First-principles data

DFT (PBE) gives a 2D sheet of ordered HfSTe0.25Se0.75 (remark: doubtful) an ionization potential of 5.54 eV.
DFT (r2SCAN) gives LaCu2Sn2(100) surface (space group #129) (thickness t = 4.5 Å) (remark: doubtful) a density of states within about 0.2 eV of the Fermi level of 0.280 states/eV per atom.
HSE06+D3(BJ) gives a (110) film of AlAs (about 10 Å thick, with P for the outermost As) a calculated band gap of 1.46 eV.
DFT (r2SCAN) predicts that a neutral molybdenum-site vacancy (V_Mo) in ordered W0.5Mo0.5Si2 (space group #65) (36-atom simulation cell) has a mean outward shift of the defect site's first shell of neighbours of -0.039 Å and a largest shift of a host atom of 0.070 Å.
PBE0@PBE predicts that GeSi2N4 (space group #11) has a calculated band gap of 5.73 eV.
PET-OMAD-S (machine-learned potential) gives ordered In0.5Al0.5P0.75Sb0.25 (space group #38) a formation energy of -0.25 eV/atom.
DFT (PBE) predicts that a substitutional manganese dopant (Mn_Ta) in bcc tantalum metal (x_Mn = 3.12%) has a density of states within about 0.4 eV of the Fermi level of 1.216 states/eV per atom.
DFT-LDA gives MnPSe3 (space group C2/m) a density of states within about 0.2 eV of the Fermi level of 0.409 states/eV per atom, a spin polarisation near the Fermi level of 55.40 % and a largest spin moment on one atom of 3.919 μB. Measurements on MnPSe3 (R-3) find an ordered moment of 3.6 μB (for Mn, 1.5 K, neutron powder diffraction).
DFT (PBEsol) gives K2Ag8Te3Se3 (space group Pmm2) a lattice constant a of 4.295 Å, a lattice constant b of 10.50 Å and a lattice constant c of 8.674 Å.
HSE06@PBE gives the (10-10) face of AlN (aluminum nitride) (thickness t = 13.6 Å) a calculated smallest direct gap of 4.109 eV. Measurements on bulk AlN (2H, P63mc) find a band gap of 6.2 eV (300 K).
DFT (r2SCAN) predicts that Fe substituting for Ti in Ba2SnTiO6 (space group Fm-3m) (1 in 4) has a substitution energy of 6.81 eV.
DFT (PBEsol) predicts that a (001) surface slab of Rb2CaH4 (thickness of about 15 Å, with substitution of the outermost H by Cl) has an electron affinity of 1.75 eV.